According to DFT-LDA, CuRu [P-6m2, No. 187] has a cell volume per atom of 12.3 A^3/atom.
At the PET-MAD-S 1.6 (machine-learned potential) level, rock-salt SrS [Fm-3m, No. 225] (biaxially strained by +2.4% in the (001) plane) shows a cell volume per atom of 28.8 A^3/atom. When unstrained SrS (Fm-3m) is measured, the volume is 27.27 Å³/atom (diffraction).
At the DFT (PBEsol) level, zinc-blende CdSe shows a cell volume per atom of 28.2 A^3/atom. Measurements on CdSe (P63mc) find a volume of 28.05 Å³/atom (diffraction).
At the MACE-MPA-0 (machine-learned potential) level, B2 RhY [Pm-3m, No. 221] shows a cell volume per atom of 20.3 A^3/atom. In the lab, it shows a volume of 19.77 Å³/atom (diffraction).
At the PET-OMat-S (machine-learned potential) level, GaScN<sub>2</sub> [R3m, No. 160] shows a cell volume per atom of 13.3 A^3/atom.
According to DFT (PBEsol), Ca<sub>2</sub>SeS [P4/mmm, No. 123] has a cell volume per atom of 23.9 A^3/atom.
According to DFT (PBEsol), L12 ZrIr3 [Pm-3m] (+1.5% biaxial strain in the (001) plane) has a cell volume per atom of 15.4 A^3/atom. Experiment gives unstrained ZrIr3 (Pm-3m) a volume of 15.29 Å³/atom (diffraction).
At the PET-OMAD-S (machine-learned potential) level, B1 LiBr shows a cell volume per atom of 19.8 A^3/atom. In the lab, it shows a volume of 20.81 Å³/atom (diffraction).
At the r2SCAN meta-GGA level, KNaTe [P4/nmm] shows a cell volume per atom of 35.0 A^3/atom. Measurements on KNaTe (Pnma) find a volume of 33.78 Å³/atom (diffraction).
According to DFT (PBEsol), CdZnS2 [P-4m2] has a cell volume per atom of 21.8 A^3/atom.
At the PBE+D4 level, AlBN<sub>2</sub> [P-4m2, No. 115] shows a cell volume per atom of 8.0 A^3/atom.
According to PET-MAD-S 1.6 (machine-learned potential), zinc-blende BP (under an applied pressure of 8 GPa) has a cell volume per atom of 11.2 A^3/atom. Measurements on BP (F-43m) at ambient pressure find a volume of 11.68 Å³/atom (diffraction).
At the vdW-DF-cx level, rock-salt TaC [Fm-3m] shows a cell volume per atom of 11.0 A^3/atom. In experiments on it, the volume is 11.04 Å³/atom (diffraction).
At the MS2 level, AuIn2 [Fm-3m] shows a cell volume per atom of 23.1 A^3/atom. Experiment gives it a volume of 22.91 Å³/atom (diffraction).
At the DFT (PBEsol) level, Al<sub>3</sub>GaN<sub>4</sub> [I-42m, No. 121] (biaxially strained by -4.5% in the (100) plane) shows a cell volume per atom of 10.2 A^3/atom.
According to AM05, NiAs-type PtSb has a cell volume per atom of 20.9 A^3/atom. When it is measured, the volume is 20.20 Å³/atom (diffraction).